compound	symmetry	case	theory	remark	result	expt.
SnHfS4	No. 74	-	GGA-PBE	-	lowest optical phonon at the zone centre (negative if imaginary) 28.17 cm⁻¹	-
titanium monosilicide (TiSi)	No. 65	-2.4% uniaxial strain along [001]	MACE-MPA-0 (machine-learned potential)	without LO-TO splitting	top optical phonon 392 cm-1	-
Mg2MnLa	No. 123	-	MACE-MPA-0 (machine-learned potential)	-	lowest optical phonon at the zone centre (negative if imaginary) 61.35 cm⁻¹	-
Cr2Tl	I4/mmm	+1.5% uniaxial strain along [001], other dimensions held	SevenNet-0 (machine-learned potential)	-	lowest optical phonon at the zone centre (negative if imaginary) 79.49 cm⁻¹	-
MgSiP2	Pna21	-	HSE06@PBE	-	theoretical smallest direct gap 2.620 eV	MgSiP2 (I-42d): band gap = 2.2 eV
8H-silicon carbide	No. 186	+2% biaxial strain in the (0001) plane	GGA-PBEsol	-	lowest optical phonon at the zone centre (negative if imaginary) 109.4 cm⁻¹; mean electronic relative permittivity 7.269	unstrained SiC (phase not stated): electronic permittivity = 6.7 (approximate)
YAlO3	No. 156	-	GGA-PBEsol	-	hole mass (harmonic mean over directions) 1.284 m_e; shear modulus (Hill average) 34.16 GPa; Young's modulus (Hill average) 92.15 GPa; elastic constant C11 267.2 GPa; elastic constant C12 134.1 GPa	-
nickel disilicide (NiSi2)	No. 225	-1% biaxial strain in the (111) plane	GGA-PBE	-	lowest optical phonon at the zone centre (negative if imaginary) 294.2 cm⁻¹	-
GaInPAs	No. 156	at 3 GPa	PET-OMAD-S (machine-learned potential)	-	volume 23.0 Å³/atom	-
In6GaTe6Se	R3m	-1% biaxial strain in the (0001) plane	GGA-PBEsol	-	volume 27.7 Å³/atom	-
Mg2ZnCdO4	P-4m2	-2% uniaxial strain along [110]	RPBE	-	mean electron mass 0.25 m_e	-
Li2Na3Cl5	No. 12	-	GGA-PBE	-	mean electron mass 0.43 m_e	-